First-principles data

Q: What does PBE give for IrPtSi2 [P2_1/m, monoclinic] ((010)-plane biaxial strain: +1%)?
A: The volume is 15.1 A^3/atom.

Task: estimate the RPBE result for HfZrN2 [P4/mmm].
Answer: volume 12.1 A^3/atom

Task: estimate the PBEsol result for Co4NV4 [Imm2, orthorhombic].
Answer: volume 10.8 A^3/atom

Task: estimate the PET-OMAD-S (machine-learned potential) result for Hf2Ti3VN6 [Cm].
Answer: volume 10.0 A^3/atom

Q: What does PET-OMat-S (machine-learned potential) give for GeSSn4Te4 [R3m, rhombohedral] ((11-20)-plane biaxial strain: +2%)?
A: The volume is 31.5 A^3/atom.

Task: estimate the MACE-MPA-0 (machine-learned potential) result for Cs2AgBiCl6 [P4/mmm].
Answer: volume 34.8 A^3/atom
When Cs2AgBiCl6 (Fm-3m) is measured, the volume is 31.43 Å³/atom (293 K, diffraction).

Task: estimate the MACE-MPA-0 (machine-learned potential) result for Cd2LaTaN4 [I-4m2] (at 6 GPa).
Answer: volume 13.8 A^3/atom

Task: estimate the LDA result for Cl2Fe [R-3m, rhombohedral].
Answer: volume 18.7 A^3/atom
Experimentally, it has a volume of 21.91 Å³/atom (diffraction).

Task: estimate the PBE result for AgMo4 [Fmmm, orthorhombic] (-1.5% strain applied along the [010] axis).
Answer: volume 16.1 A^3/atom

Q: What does PBE give for NNi4 [P-43m, cubic] (remark: doubtful)?
A: The volume is 10.8 A^3/atom.

Task: estimate the SevenNet-0 (machine-learned potential) result for fcc Cu.
Answer: volume 11.8 A^3/atom
Experiment gives Cu (Fm-3m) a volume of 11.81 Å³/atom (diffraction).

Task: estimate the PBEsol result for alpha-O3W [P4/nmm, tetragonal].
Answer: volume 13.9 A^3/atom
Experiment gives it a volume of 13.83 Å³/atom (diffraction).

Task: estimate the PET-MAD-S 1.6 (machine-learned potential) result for ordered Si0.125Ge0.875 [Amm2, orthorhombic].
Answer: volume 22.5 A^3/atom

Q: What does MACE-MPA-0 (machine-learned potential) give for BaCCo2N [Fmmm, orthorhombic] ((001)-plane biaxial strain: +3%)?
A: The volume is 17.8 A^3/atom.

Q: What does CHGNet 0.3.0 (machine-learned potential) give for Ba2IrO6Ta [P4/mmm, tetragonal] ((001)-plane biaxial strain: +3%)?
A: The volume is 14.6 A^3/atom.

Task: estimate the PET-OMat-S (machine-learned potential) result for ordered Hf0.5Zr0.5 [P-6m2, hexagonal].
Answer: volume 22.9 A^3/atom